DFT results

When Zn5Rh8B4 in Cmmm is calculated with DFT (r2SCAN), the E_form is -0.47 eV atom⁻¹.
When ordered YGe0.25Si0.75 in Pmm2 is calculated with DFT (r2SCAN), the E_form is -0.91 eV atom⁻¹.
When Mn3B2O6 in Pnnm is calculated with Boltzmann equation in r2SCAN+U (remark: without scattering by spins), the ratio of maximum to minimum directional lattice thermal conductivity at 300 K from the Boltzmann transport equation with r2SCAN+U is 1.11, the lowest directional κ_L at 300 K (r2SCAN+U, phonon BTE) is 3.98 W m⁻¹ K⁻¹ and the average κ_lat (r2SCAN+U, 300 K) is 4.21 W m⁻¹ K⁻¹.
We ran r2SCAN+rVV10 on a (110) slab of AlHo3S6 in Cmc21 and found that its surface energy γ is 0.79 J/m2.
We ran hybrid DFT (HSE06) on perovskite HfSrS3 in Pnma and found that its computed band gap E_g is 2.31 eV.
We ran r2SCAN+D4 on CdI2-type HfS2 and found that its E_form is -1.81 eV atom⁻¹.
When AlAg2BS4 in I-4 is calculated with ensemble Monte Carlo (on r2SCAN's valleys corrected by HSE06), the electron drift velocity reduction from E_peak to 2E_peak is 19 %, the peak electron drift velocity is 1.43 10⁷ cm/s, the electric field to reach 90% of the maximum electron drift velocity is 53 kV/cm, the electron drift mobility in the field direction from Monte Carlo simulation is 450 cm²/Vs, the average electron energy at 100 kV/cm is 0.229 eV and the mean electron velocity over the first 50 nm of travel (E = 100 kV/cm) is 1.66 10⁷ cm/s.
We ran DFT (r2SCAN) on La2BaO2 in I4/mmm and found that its maximum atomic magnetic moment μ_max is 0.20 μB, its magnetization is 0.00 T, its absolute spin polarisation at the Fermi level is 0.00 % and its energy by which FM order is favored over the best competing order is -26 meV per magnetic atom.
We ran r2SCAN+rVV10 on InSe2 in C2/m and found that its E_form is -0.51 eV atom⁻¹.
We ran r2SCAN, Reuss's bound at 300 K on Sn3Al2Y2 in C2/m and found that its bulk modulus (Reuss bound) at 300 K calculated with r²SCAN is 72.9 GPa.
We ran r2SCANh on chalcopyrite ZnSiAs2 in I-42d and found that its computed E_g^dir is 1.86 eV, its computed band gap in the presence of spin-orbit coupling is 1.80 eV, its density ρ is 4.72 g cm⁻³ and its formation energy with respect to competing phases is -109 meV/atom. Measurements on it find a smallest direct gap of 2.13 eV (chalcopyrite, 298 K), a band gap of 1.7 eV and a density of 4.7 g/cm³ (chalcopyrite).
We ran DFT (r2SCAN) on CaZn2P2O8 in P-1 and found that its κ_lat along the a axis at 300 K from the phonon Boltzmann equation in r2SCAN is 2.49 W m⁻¹ K⁻¹, its b-axis lattice thermal conductivity at 300 K from the Boltzmann transport equation with r2SCAN is 2.02 W m⁻¹ K⁻¹, its r2SCAN BTE lattice thermal conductivity along c at 300 K is 2.17 W m⁻¹ K⁻¹, its phonon mean free path at 50% cumulative lattice thermal conductivity at 300 K (BTE, r2SCAN) is 31.6 nm, its lattice contribution to the thermal conductivity at 300 K (directional average, single isotope per element, r2SCAN + BTE) is 2.16 W m⁻¹ K⁻¹ and its four-phonon (4ph) share of scattering among the phonons responsible for heat transport at 300 K from the Peierls–Boltzmann equation in r2SCAN is 19.4 %.
We ran r2SCAN+rVV10 on Ca2Ba2P2O in I4/mmm and found that its E_form is -1.94 eV atom⁻¹.
We ran DFT (r2SCAN) on BiAl8P7 in F-43m and found that its average volume per atom is 21.8 Å³/atom.
We ran r2SCANh on ilmenite SnZnO3 and found that its E_form is -1.73 eV atom⁻¹.
When Nd2SBr2 in R-3m is calculated with rev-vdW-DF2 (remark: 4f moments left out), the magnetic moment per atom is 0.00 μ_B/atom.
We ran DFT (r2SCAN) on the (110) surface of HfTiIr in Imma and found that its surface energy γ is 2.44 J/m2.
When Au3Pd2Ba3 in Cmcm is calculated with DFT (PBEsol), the density ρ is 9.11 g cm⁻³, the formation energy with respect to competing phases is 49 meV/atom and the N(E_F) is 0.35 per eV per atom.
When Ga3NiZr2 in Cm is calculated with DFT (r2SCAN), the E_form is -0.65 eV atom⁻¹.
When SnLiP in P63mc (gap: own, wavelength: 193, period: 100, width: 30, height: 150) is calculated with r2SCAN+rVV10, with independent particles, the film n at 193 nm is 1.03 and the film extinction coefficient at 193 nm is 2.44.
We ran DFT (r2SCAN) on W2InRbO8 in P-3m1 and found that its ε_elec from r2SCAN is 2.75.
When AlMgY3 in Cmcm is calculated with r2SCAN, from the optical spectrum, the free-carrier plasma energy is 1.53 eV.
When NiAsSe in P213 is calculated with r2SCAN+rVV10, the E_form is -0.34 eV atom⁻¹.
We ran hybrid DFT (HSE06) on Sn2ThO6 in C2/m and found that its computed band gap E_g is 4.56 eV.